formula, symmetry, case, functional, remark, result, measured
SiC, P3m1, (10-10) in-plane biaxial strain of -2.4%, PBEsol, -, lowest zone-centre optic mode frequency (negative when imaginary) 160.6 cm^-1; average high-frequency dielectric constant 7.051; directionally averaged long-wavelength refractive index 2.655, "unstrained SiC (phase not stated): electronic permittivity = 6.7 (table mostly at 300 K); unstrained SiC (wurtzite, P63mc): refractive index = 2.648 (at 589.5 nm)"
AlCl3, C2/m, -, PBE+D3(BJ), -, ε(0) 5.7, -
Rb4SeS4, P-43m, -, PBEsol, -, hole eff. mass (directional harmonic avg.) 6.949 m₀, -
Bi3SbSe3Te3, Cm, (001) in-plane biaxial strain of +2%, r2SCAN, -, longest Se–neighbour distance in the first coordination sphere 3.196 angstrom; (001) out-of-plane strain -1.204 %, -
TiGeS2Se2, -, two-dimensional structure, PBEsol, doubtful, "near-Fermi-level density of states (DOS, window half-width ≈ 0.2 eV) 0.186 states/eV per atom", -
BaSrZrPbO6, Pmmm, -, SevenNet-0 (machine-learned potential), -, lowest zone-centre optic mode frequency (negative when imaginary) -133.0 cm^-1, -
rock-salt ScSe, Fm-3m, -, PBE, without LO-TO splitting, highest optical phonon frequency at Γ 228 cm^-1, -
rock-salt MgS, -, (001) in-plane biaxial strain of -1%, PBEsol, without LO-TO splitting, highest optical phonon frequency at Γ 266 cm^-1, unstrained MgS (Fm-3m): highest zone-centre phonon = 240 cm⁻¹ (infrared spectroscopy)
NaLiS2, P63/mmc, -, SevenNet-l3i5+D3(BJ) (machine-learned potential), -, formation energy from the elements -1.03 eV atom⁻¹, -
18R-ZnS, R3m, under uniaxial strain of +1% in the [0001] direction, mBJ, -, CBM effective mass 0.27 m₀, unstrained ZnS (hexagonal (C6v)): electron mass = 0.28 m_e (single crystal)
Zn2SeTe, P3m1, -, GLLB-SC, -, calculated minimum direct energy gap 0.952 eV, "ZnSe0.5Te0.5 (alloy, F-43m): band gap = 2.12 eV"
HfZrSi2O8, I-4m2, -0.8% biaxial strain in the (001) plane, PBE, -, a 6.608 angstrom; c-axis lattice parameter 6.051 angstrom; ρ_calc 5.705 g/cm^3; mean nearest-neighbor separation 1.718 angstrom; minimum first-shell distance around Zr 2.129 angstrom; longest Zr–neighbour distance in the first coordination sphere 2.293 angstrom, -